Ni3CuSn3 in Cm was studied in HSE06 hybrid DFT (remark: doubtful: it includes the strain energy of another functional's geometry), where its E_form equals -0.12 eV/atom.

Mg3Y3PdCuGa in P-6, No. 174 was studied in r2SCAN meta-GGA, where its E_form equals -0.50 eV/atom.

In3GaAl4As8 in Pm, No. 6 was studied in r2SCAN meta-GGA, where its E_form equals -0.50 eV/atom.

Within rVV10, a free-standing 2D crystal of RhPCl2 in P3m1, No. 156 (1-layer) is found to have an E_form of -0.81 eV/atom.

Co3NiCu6 in C2, No. 5 was studied in SevenNet-0 (machine-learned potential), where its E_form equals 0.07 eV/atom.

Mo2STe3 in Pm was studied in DFT-LDA (remark: doubtful: it includes the strain energy of another functional's geometry), where its E_form equals -0.41 eV/atom.

potassium niobate in R-3, No. 148 was studied in r2SCAN meta-GGA, where its E_form equals -2.79 eV/atom. In experiments on KNbO3 (orthorhombic perovskite, Amm2), the formation enthalpy is -1336 kJ/mol, or -2.769 eV/atom (powder, 298 K, oxide melt solution calorimetry with thermochemical cycle).

Ag4TeSeS6 in P1 was studied in HSE06 hybrid DFT, where its E_form equals -0.05 eV/atom.

Zr3PtN in Cmcm, No. 63 was studied in r2SCAN meta-GGA, where its E_form equals -1.37 eV/atom.

Cd2Si2PAs3 in C2 was studied in r2SCAN meta-GGA, where its E_form equals -0.22 eV/atom.

A sheet of Hf2Ti2Se5Te3 in Pm (1 layer) was studied in SevenNet-l3i5 (machine-learned potential) (remark: doubtful: it includes the strain energy of another functional's geometry), where its E_form equals -1.06 eV/atom.

Zr2RuRh in Amm2 was studied in DFT (PBEsol), where its E_form equals -0.67 eV/atom.

Mg3SnSe4 in I-42m, No. 121 was studied in DFT (PBEsol), where its E_form equals -0.91 eV/atom.

Cu3Sn2Bi in P63/mmc, No. 194 was studied in DFT (PBEsol), where its E_form equals 0.01 eV/atom.

Within PET-MAD-S 1.6 (machine-learned potential), Cs2SnZn2Te4 in C2/m is found to have an E_form of -0.80 eV/atom.

Within r2SCAN meta-GGA, Ti2NbVO8 in Imm2, No. 44 is found to have an E_form of -3.06 eV/atom.

Cu4Zn2SnGeSe8 in C2, No. 5 was studied in MACE-MPA-0 (machine-learned potential), where its E_form equals -0.38 eV/atom.

Within DFT-LDA, HfZrTi2As2 in Cmcm, No. 63 (remark: doubtful: it includes the strain energy of another functional's geometry) is found to have an E_form of -1.03 eV/atom.

Within HSE06 hybrid DFT, IrRhZnSi in F-43m, No. 216 (remark: doubtful: it includes the strain energy of another functional's geometry) is found to have an E_form of -0.70 eV/atom.

Within rev-vdW-DF2, Zr2ZnSi in Amm2, No. 38 (remark: doubtful: it includes the strain energy of another functional's geometry) is found to have an E_form of -0.62 eV/atom.

Within PET-OMAD-S (machine-learned potential), Pb2Ge8SeS3Te6 in Cm is found to have an E_form of -0.20 eV/atom.

Within r2SCAN meta-GGA, Ti2MnFe in Fm-3m (remark: doubtful) is found to have an E_form of -0.17 eV/atom.

Within HSE06 hybrid DFT, BaSn2O3 in Imma (remark: doubtful: it includes the strain energy of another functional's geometry) is found to have an E_form of -1.84 eV/atom.

InBi in P-6m2 was studied in AM05 (remark: doubtful: it includes the strain energy of another functional's geometry), where its E_form equals 0.05 eV/atom.

Within SOGGA, Au5Cu4Ge in P4/mmm (remark: doubtful: it includes the strain energy of another functional's geometry) is found to have an E_form of -0.03 eV/atom.

Within r2SCAN meta-GGA, AgAu3Sn2Ti2Te8 in C2, No. 5 is found to have an E_form of -0.24 eV/atom.

BeZnSiGeAs4 in I-4, No. 82 was studied in PET-MAD-S 1.6 (machine-learned potential), where its E_form equals -0.25 eV/atom.

Si8Se3S in Cm, No. 8 was studied in r2SCAN+rVV10, where its E_form equals -0.23 eV/atom.

Within DFT-LDA, MgZrNi2 in Fm-3m, No. 225 (remark: doubtful: it includes the strain energy of another functional's geometry) is found to have an E_form of -0.35 eV/atom.

Within r2SCAN meta-GGA, YGa2AlN4 in Pmm2 is found to have an E_form of -1.03 eV/atom.

Within DFT (PBEsol), Co3Cu in P-6m2, No. 187 is found to have an E_form of 0.07 eV/atom.

Within SCAN, BiSbSSe2 in Cm, No. 8 (remark: doubtful: it includes the strain energy of another functional's geometry) is found to have an E_form of -0.26 eV/atom.